wurtzite magnesium sulphide, starting from the wurtzite structure by DFT (PBEsol) => volume per atom 22.5 Å³ per atom [experiment: MgS (Fm-3m): volume 17.61 Å³/atom (diffraction)]
Sr2ZrNbO6 (space group P4/mmm) by AM05 => volume per atom 13.6 Å³ per atom
rock-salt germanium carbide (space group Fm-3m, No. 225) by PBEsol+D3(BJ) => volume per atom 10.0 Å³ per atom
Al1 Fe1 La2 O6 (space group Fm-3m, No. 225), external pressure of 12 GPa by PBE+U (remark: doubtful) => volume per atom 11.0 Å³ per atom